DFT results

Na₂MoF₆ in P3̄1m, +1.5% biaxial strain in the (10-10) plane
functional: PET-OMat-S (machine-learned potential)
cell volume per atom: 14.5 Å³/atom

Li₂Si₃O₇ in Pbcm, +1.6% uniaxial strain along [100]
functional: HSE06
cell volume per atom: 12.1 Å³/atom
experiment: unstrained Li2Si3O7 (Pbcm): volume = 11.95 Å³/atom (298 K, diffraction)

ordered BaIn₂.₅Al₁.₅ in P4̄m2, -1.5% biaxial strain in the (001) plane
functional: MACE-MPA-0 (machine-learned potential)
cell volume per atom: 27.7 Å³/atom

CoGaGe in Pnma
functional: r²SCAN
cell volume per atom: 14.4 Å³/atom

ilmenite-type ZnSnO3 in R-3
functional: CHGNet 0.3.0 (machine-learned potential)
cell volume per atom: 11.9 Å³/atom

La₂YScO₆ in P6̄m2
functional: r²SCAN
cell volume per atom: 19.7 Å³/atom

Sr12Si3GeO4 in Pm, -1.5% uniaxial strain along [001]
functional: PET-OMat-S (machine-learned potential)
cell volume per atom: 26.0 Å³/atom

Nb12As3P in Fm-3
functional: PET-MAD-S 1.6 (machine-learned potential)
cell volume per atom: 16.7 Å³/atom